DFT results

compound & symmetry & case & method & remark & result & measured \\
\hline
PdSeO3 & C2/m & - & HISS & - & theoretical band gap Eg 3.60 eV & PdSeO3 (P21/m): optical gap = 2.71 eV (nanostructure, 2 layers, UV-vis absorption) \\
orthorhombic Au3RhNi2Ag6 & Cmmm, no. 65 & - & HSE06 & - & theoretical band gap Eg 0.00 eV & - \\
La4Pt6ZnHgSn8 & I-42m & - & PBEsol & doubtful: the cell and its end members may not have kept one structure & mixing energy relative to La2Pt3ZnSn4 and La2Pt3HgSn4 in the P-4m2 structure -2.015 meV/atom & - \\
orthorhombic dicobalt nitride (Co2N) & Pnnm, no. 58 & (100) facet, 4.2 Å film & TASK & - & magnetic moment per atom 1.34 μ_B/atom & - \\
trigonal SnPt3Sc2 & P-3m1, no. 164 & Al-on-Sn substitution, 1 in 6 & PBEsol & - & density of states N(E) averaged over approximately EF ± 0.4 eV 0.481 states/eV per atom & - \\
(101)-oriented tetragonal Zn4Ir2Ca surface & I4/mmm, no. 139 & 8.2 Å film & r2SCAN+SOC & doubtful: it includes the strain energy of another functional's geometry & surface energy 1.53 J/m² & - \\
ZnAl2Se4 & Fd-3m & - & GW (G0W0@HSE06) & - & theoretical band gap Eg 2.80 eV & ZnAl2Se4 (I-4): band gap = 3.52 eV (13 K, optical energy gap) \\
monoclinic AlGa4BN4Sb2 & Cm, no. 8 & - & r2SCAN+SOC & - & E_f -0.11 eV atom⁻¹ & - \\
trigonal PtHf4Se6Te4 & P3m1, no. 156 & - & HSE06+D3(BJ) & doubtful: the average over energy may be far from the value at the Fermi level itself, and can even change the other way & density of states N(E) averaged over approximately EF ± 0.4 eV 0.083 states/eV per atom & - \\
LaF2I & R-3m & neutral La vacancy, 32-atom cell & r2SCAN+D3(BJ) & - & total spin magnetic moment of the cell 1 μB; maximum site-projected spin moment 0.220 μB & - \\
Mg7Ga4 & P-6m2 & - & PBEsol & - & density of states N(E) averaged over approximately EF ± 0.4 eV 0.324 states/eV per atom & - \\
(010)-oriented monoclinic Ga2Ge2O7 surface & P21/c, no. 14 & 14.6 Å film & HSE06 & - & theoretical Eg (direct) 3.893 eV & - \\
(11-20)-oriented rhombohedral Bi2PtSe surface & R-3m, no. 166 & 5.9 Å film & r2SCAN+SOC & - & density of states N(E) averaged over approximately EF ± 0.2 eV 0.442 states/eV per atom & - \\
cubic GaCuZr & F-43m, no. 216 & neutral Cu vacancy, 48-atom cell & PBEsol & - & density of states N(E) averaged over approximately EF ± 0.4 eV 0.395 states/eV per atom & - \\
MgTi4InN2 & P-6m2 & O substituting for N, 1 in 8 & PBEsol+DMFT & - & largest long-lived d-shell local moment in the paramagnetic state 0.187 μB; largest instantaneous d-shell magnetic moment 1.607 μB & - \\
rhombohedral MnPbAg2Cl6 & R-3, no. 148 & - & BEEF-vdW & - & magnetic moment per atom 0.50 μ_B/atom & - \\
(100)-oriented tetragonal SnNi3 surface & I4/mmm, no. 139 & 5.6 Å film & PBEsol & - & work function Φ 4.68 eV & - \\
trigonal Al2YbGe2 & P-3m1, no. 164 & - & PBEsol & - & E_f -0.44 eV atom⁻¹ & - \\
(110)-oriented rutile vanadium dioxide surface & - & 12.8 Å film & MACE-MPA-0 (machine-learned potential) & - & surface energy 0.47 J/m² & - \\
Fe3Al & I4/mmm & (100) surface, 6.0 Å film & PBEsol & - & surface energy 2.53 J/m² & - \\
rhombohedral CrNa3H6 & R-3, no. 148 & Zn-on-Cr substitution, 1 in 7 & r2SCAN & - & substitution energy 2.89 eV & - \\
(110)-oriented tetragonal CoRu4Ta2Ti3 surface & P4mm, no. 99 & 6.4 Å film & r2SCAN & - & surface energy 2.40 J/m² & - \\
Ba2NH & P-3m1 & (11-20) surface, 3.9 Å film & SCAN & - & electron affinity χ 0.85 eV & - \\
triclinic Hg3As2Cl2 & P-1, no. 2 & - & r2SCAN+D4+SOC & - & theoretical largest energy gap near the Fermi level 1.101 eV; theoretical energy gap between occupied and unoccupied states 1.101 eV & - \\
Au5Ag6Ga & Immm & (001) surface, 11.9 Å film & PBEsol & - & theoretical band gap Eg 0.00 eV & - \\
rhombohedral ordered Zr0.75Ti0.25S2 & R-3m, no. 166 & 2D sheet, 1 layer & HSE06+D3 & - & VBM depth below vacuum 6.89 eV & - \\
Al7As2Sb5 & Cm & neutral Al vacancy (site 2 of 7), 42-atom cell & PBEsol & doubtful: the moment doesn't fit the electron count, so bands are partly filled on this k-mesh & theoretical energy gap between occupied and unoccupied states 0.000 eV & - \\
MgZn3S4 & Cm & (010) surface, 5.8 Å film & r2SCAN+D3(BJ) & - & electron affinity χ 3.10 eV & - \\
L12 Rh3Ta & - & Nb-on-Rh substitution, 1 in 24 & r2SCAN & - & cell parameter a 3.879 Å; avg. dopant–NN distance (12 neighbors) 2.772 Å; change in average atomic volume 1.152 % & - \\
(10-10)-oriented hexagonal In6Y2La surface & P6/mmm, no. 191 & 22.1 Å film & LDA & doubtful & density of states N(E) averaged over approximately EF ± 0.2 eV 0.524 states/eV per atom & - \\
trigonal In2ScN3 & P3m1, no. 156 & - & PBEsol & - & cell volume per atom 15.0 Å^3/atom & - \\
Ru3V & - & (111)-oriented film, about 9 Å thick, with Ni for the outermost Ru & PBEsol & - & average nearest-neighbor distance 2.424 Å; thickness between the outermost atoms 6.203 Å; nearest-neighbor distance between a substituted site and the rest of the film 2.422 Å & - \\